K3AuSe2 [R-3c, #167] by HSE06 → calculated band gap 3.14 eV
NaLiCu2O4 [P-1, #2] by r2SCAN → calculated band gap 0.72 eV
CsCuHfSe3 [Cmcm, #63] by HSE06 → calculated band gap 1.14 eV; vs experiment: band gap = 1.2 eV (powder, diffuse reflectance)
nordenskiöldine (CaSn(BO3)2) by HSE06 → calculated band gap 5.91 eV
NbON [Pca21] by optB86b-vdW → calculated band gap 1.39 eV; vs experiment: NbON (P21/c): band gap = 2.1 eV (film)
cubic barium chloride by DD-r²SCANH with spin-orbit coupling → calculated band gap 8.66 eV
cubic cesium tin iodide [Pm-3m, #221] by HSE06 → calculated band gap 0.66 eV
Na2Nb4O11 [Cm, #8] by GW (G0W0 from r²SCAN) → calculated band gap 3.59 eV; vs experiment: Na2Nb4O11 (C2/c): band gap = 3.6 eV (powder)